At the LDA level, the (001) monoclinic Ni3Al4 surface (C2/m) (13.7 Å film) shows a density of states within about 0.2 eV of the Fermi level of 0.508 states/eV per atom.

At the Tersoff (force field) level, the (11-20) surface of Si3C (P3m1) (8.4 Å film) shows a surface energy of 0.83 J/m2.

At the PBE level, the Sb(Ge) defect in tetragonal Ge2SiN4 (I-42d) (1 in 8) shows a lattice constant a of 6.895 Å, a lattice constant c of 6.686 Å, a mean distance from the doped site to its 4 nearest neighbours of 2.100 Å and a change in volume per atom of 3.626 %.

According to PBEsol, monoclinic ordered Al0.5Ga0.5P0.75As0.25 (Cm) has a volume of 20.9 Å³/atom.

According to r2SCAN, the (11-20) hexagonal ordered Hf0.5Zr0.5 surface (P-6m2) (7.9 Å film) has a surface energy of 1.87 J/m2.

At the PBEsol level, the (010) monoclinic Al5InP6 surface (Cm) (5.9 Å film) shows an electron affinity of 5.20 eV.

At the r2SCAN level, a (010) surface slab of ZrSiN2F2 (about 7 Å thick (on the ordered crystal's own axes), with Br for the outermost F) shows an ionization potential of 6.04 eV.

At the r2SCAN level, the O(N) defect in hexagonal vanadium mononitride (P6_3/mmc) (25% O) shows a lattice constant a of 2.757 Å, a lattice constant c of 5.226 Å, a mean distance from the doped site to its 6 nearest neighbours of 2.111 Å and a change in volume per atom of 1.297 %.

According to r2SCAN, the (11-20) 3R-copper indium oxide surface (6.7 Å film) has a surface energy of 1.05 J/m2.

At the PET-OMAD-S (machine-learned potential) level, the (100) tetragonal MgAg3 surface (I4/mmm) (6.1 Å film) shows a surface energy of 1.14 J/m2.

According to PET-OMAD-S (machine-learned potential), monoclinic SnSi4GeC6 (Cm) has a longitudinal speed of sound in a polycrystal of 9.114 km/s, a transverse speed of sound in a polycrystal of 5.549 km/s and an elastic Debye temperature of 809.3 K.

At the PBE level, alpha-elemental iron shows a density of states within about 0.2 eV of the Fermi level of 0.968 states/eV per atom, a mean Fermi velocity of 3.954 10⁵ m/s, a spin polarisation near the Fermi level of 45.98 % and a largest spin moment on one atom of 2.191 μB. Measurements on it find an ordered moment of 2.175 μB (α, for Fe, 300 K, spin moment).

At the rev-vdW-DF2 level, Mg3ZnI8 (P-3m1) shows an electron effective mass of 0.54 m_e.

At the MACE-MPA-0 (machine-learned potential) level, monoclinic Ni3Sn4 (C2/m) shows a volume of 18.3 Å³/atom. Measurements on it find a volume of 17.86 Å³/atom (diffraction).

At the PBE level, SnF2 (P41212) shows a calculated band gap of 3.31 eV.

At the r2SCAN level, NaLiTaNbO6 (R3) shows a calculated widest gap near the Fermi level of 4.702 eV and a calculated gap between filled and empty levels of 4.702 eV.

According to LDA, an atomically thin sheet of alpha-stannous oxide (P4/nmm) (2 layers) has an electron affinity of 3.95 eV. When SnO (P4/nmm) is measured, the electron affinity is 3.8 eV (printed film about 4 nm thick, UPS).

According to PBEsol, the Co(Os) defect in FeSi-type osmium monosilicide (25% Co) has a net spin moment of the cell of 0.996 μB and a largest spin moment on one atom of 0.630 μB.

At the r²SCAN+rVV10 level, the S(As) defect (site 4 of 5) in rhombohedral Al7P2As5 (R3m) (1 in 15) (remark: doubtful) shows a net spin moment of the cell of 0.111 μB and a largest spin moment on one atom of 0.009 μB.

According to HSE06, tetragonal ordered Hf0.5Zr0.5Ge0.5Sn0.5O4 (I-4) has a calculated widest gap near the Fermi level of 5.283 eV and a calculated gap between filled and empty levels of 5.283 eV.

At the LDA level, Sn substituting for Al (12-fold site) in Pt3Zn3Al2 (Pm) (1 in 8) shows a density of states within about 0.4 eV of the Fermi level of 0.294 states/eV per atom.

According to MACE-MPA-0 (machine-learned potential), the (11-20) rhombohedral ordered In0.4Al0.6As surface (R3m) (6.2 Å film) has a surface energy of 0.53 J/m2.

According to r2SCAN, the Co(Ni) defect in CaF2-type nickel disilicide (1 in 16) (remark: doubtful) has a density of states within about 0.4 eV of the Fermi level of 0.270 states/eV per atom.

At the PBEsol level, the (111) cubic strontium dihydride surface (Fm-3m) (16.9 Å film) shows an electron affinity of 2.93 eV.